Calculated properties

Crystal & Space group & Theory & Formation enthalpy [eV per atom] & measured \\
\hline
CuAu-ordered CuInS2 & P-4m2 & DFT-r2SCAN & -0.6 & CuInS2 (I-42d): formation enthalpy = -221.7 kJ/mol, or -0.5744 eV/atom \\